Simulation summary

DFT-r2SCAN gives tetragonal Ca₂Cu₄Zn₃Ga (space group P4̄m2) an electrons per atom (filled shells, Cu 3d) of 9.8, a band centre from the Fermi level (filled shells, Cu 3d) of -3.17 eV, an electrons per atom (filled shells, Zn 3d) of 10, a band centre from the Fermi level (filled shells, Zn 3d) of -7.44 eV, an electrons per atom (filled shells, Ga 4s) of 1.6 and a band centre from the Fermi level (filled shells, Ga 4s) of -6.29 eV.
r²SCAN+rVV10 gives monoclinic C₄H₄N₆O₂ (space group P2₁/c) an electrons per atom (filled shells, N 2p) of 3.4 and a band centre from the valence band top (filled shells, N 2p) of -5.04 eV.
r²SCAN+rVV10 shifted to the HSE06 gap predicts that BaBi2Se4 (space group Cmcm) has a refractive index at long wavelengths of 3.51, an electronic permittivity of 12.3, a refractive index at 589 nm of 4.51, a birefringence at long wavelengths of 0.291, a birefringence at 589 nm of 0.891 and an onset of direct absorption at 1 per μm of 1.36 eV.
DFT-r2SCAN gives monoclinic Sc₈NiSn₂ (space group C2/m) a plasma frequency of 1.83 eV, a rms Fermi velocity of 1.81 ×10⁵ m/s, a resistivity times mean free path of 28.6 ×10⁻¹⁶ Ω m², a lowest plasma frequency of 1.71 eV, a highest plasma frequency of 2.05 eV and a resistivity times mean free path along best axis of 22.9 ×10⁻¹⁶ Ω m².
DFT-r2SCAN predicts that KY(NH2)4 (space group C2/c) has a mean Bader charge (K) of 0.84 e, a mean Bader charge (Y) of 2.22 e, a mean Bader charge (N) of -1.40 e and a mean Bader charge (H) of 0.32 e.
DFT-r2SCAN predicts that orthorhombic Nd₂TiO₅ (space group Pnma) has an electrons per atom (filled shells, Nd 5d) of 1.2, a band centre from the valence band top (filled shells, Nd 5d) of -2.25 eV, an electrons per atom (filled shells, Ti 3d) of 2.0, a band centre from the valence band top (filled shells, Ti 3d) of -2.81 eV, an electrons per atom (filled shells, O 2p) of 4.9 and a band centre from the valence band top (filled shells, O 2p) of -1.77 eV.
DFT-r2SCAN predicts that Sc4Ni2IrCu (space group R-3m) has a states at the Fermi level per eV per atom of its element (Sc 3d) of 0.48, a states at the Fermi level per eV per atom of its element (Ni 3d) of 0.48, a states at the Fermi level per eV per atom of its element (Ir 5d) of 0.22 and a states at the Fermi level per eV per atom of its element (Cu 3d) of 0.086.
DFT-r2SCAN gives tetragonal BaScPt₂Zn (space group I4̄m2) a states at the Fermi level per eV per atom of its element (Ba 5d) of 0.65, a states at the Fermi level per eV per atom of its element (Sc 3d) of 0.78, a states at the Fermi level per eV per atom of its element (Pt 5d) of 0.14 and a states at the Fermi level per eV per atom of its element (Zn 3d) of 0.009.
r²SCAN+rVV10 shifted to the HSE06 gap gives BaLaCuSe2S (space group Cmcm) a refractive index at 589 nm (along a) of 2.72, a refractive index at 589 nm (along b) of 2.65 and a refractive index at 589 nm (along c) of 2.70.
DFT-r2SCAN predicts that orthorhombic yttrium fluorosulfide (YSF) (space group Pnma) has a formation energy of -3.3 eV per atom.
DFT-r2SCAN predicts that LaAgAsO (space group P4/nmm) has a plasma frequency of 2.68 eV, a rms Fermi velocity of 3.09 ×10⁵ m/s, a resistivity times mean free path of 22.9 ×10⁻¹⁶ Ω m², a lowest plasma frequency of 1.64 eV, a highest plasma frequency of 3.08 eV and a resistivity times mean free path along best axis of 17.6 ×10⁻¹⁶ Ω m².
DFT-HSE06 predicts that Rb2SbClF6 (space group C2/m) has a calculated band gap of 3.9 eV.
r²SCAN+U predicts that monoclinic Ra₂PuO₂(PO₄)₂ (space group C2/m) has a sizes of spin moments (with spin-orbit coupling, Pu) of 1.56 μB and a net spin moment (with spin-orbit coupling) of 1.92 μB per formula unit.
DFT-r2SCAN gives half-Heusler TiIrSn a volume of 20 Å³ per atom.
r²SCAN+U gives triclinic Mn₈O₂₁ (space group P1̄) an electrons per atom (filled shells, Mn 3d) of 4.8, a band centre from the valence band top (filled shells, Mn 3d) of -4.80 eV, an electrons per atom (filled shells, O 2p) of 4.6 and a band centre from the valence band top (filled shells, O 2p) of -3.51 eV.
DFT-r2SCAN gives LaAu9Ga3 (space group C2/m) a plasma frequency of 4.67 eV, a rms Fermi velocity of 6.94 ×10⁵ m/s, a resistivity times mean free path of 16.6 ×10⁻¹⁶ Ω m², a lowest plasma frequency of 4.31 eV, a highest plasma frequency of 5.24 eV and a resistivity times mean free path along best axis of 13.8 ×10⁻¹⁶ Ω m².
DFT-r2SCAN gives IrGa3 (space group P42/mnm) an energy above hull of 31 meV/atom, a cohesive energy of 4.29 eV/atom, a density of 9.49 g/cm³ and a formation energy with spin-orbit coupling of -0.362 eV/atom. Experiment gives IrGa3 (P42/mnm) a formation enthalpy of -165 kJ/mol, or -0.427 eV/atom (298 K, direct synthesis calorimetry).
DFT-r2SCAN gives cubic ScZrRhZn (space group F4̄3m) a colour CIELAB (L*) of 67, a colour CIELAB (a*) of 3, a colour CIELAB (b*) of -2 and a colour CIELAB (C*) of 3.
DFT-HSE06 predicts that cubic Cs₄SrPu₃O₁₂ (space group Im3̄m) has a calculated band gap of 1.9 eV.
DFT-r2SCAN predicts that orthorhombic RbLuBeS₃ (space group Cmcm) has a band centre from the valence band top (filled shells, S 3p) of -1.97 eV.
DFT-r2SCAN predicts that rhombohedral Mg₃Au₄Ge (space group R3̄m) has an interband ε2 (0.5 eV) of 87, an interband ε2 (0.75 eV) of 69, an interband ε2 (1 eV) of 41, an interband ε2 (1.25 eV) of 39, an interband ε2 (1.5 eV) of 45 and an interband ε2 (2 eV) of 29.
DFT-r2SCAN gives monoclinic Ba₂GaSn₂ (space group C2/m) a mean interband ε2 from 800 to 2500 nm of 17.
r²SCAN+rVV10 predicts that rhombohedral NaInSn₂I₆ (space group R3) has a volume of 41 Å³ per atom.
DFT-HSE06 predicts that tetragonal C₅H₄CuO₄ (space group P4₁2₁2) has a calculated least direct gap of 4.12 eV.